AsCl₂F (Pnma) by HSE06 hybrid DFT → calculated E_gap 5.48 eV
AgMg2GaS4 (I-42m) by HSE06 hybrid DFT → calculated E_gap 3.28 eV
Ga₃AlN₄ (Pm) by G0W0 with spin-orbit coupling → calculated E_gap 4.11 eV [experimental value: Al0.25Ga0.75N (alloy, amorphous): optical gap 4.1 eV (film, from transmission cutoff near 300 nm, UV-visible transmission)]
Sc4SbTe4 (C2/m) by r2SCAN meta-GGA → calculated E_gap 0.00 eV
Li₂(OH)I (Pnma) by HSE06 hybrid DFT → calculated E_gap 5.53 eV
CuNi₃O₆ (P1̄) by r²SCANh → calculated E_gap 0.36 eV
TaGeH (P6̄m2) by r2SCAN meta-GGA → calculated E_gap 0.00 eV
orthorhombic calcium hafnate (Pnma) by DD-RSH-CAM with spin-orbit coupling → calculated E_gap 7.55 eV
Ca3MgO4 (Cmmm) by HSE06 hybrid DFT → calculated E_gap 5.61 eV
Bi₃InS₆ (R3m) by HSE06 hybrid DFT → calculated E_gap 1.46 eV
CaZn₂O₃ (Cmc2₁) by HSE06 hybrid DFT → calculated E_gap 3.47 eV
raspite (lead tungstate) by HSE06 hybrid DFT → calculated E_gap 3.88 eV [experimental value: optical gap 3.75 eV (6 K, exciton band from reflectance with Kramers-Kronig analysis)]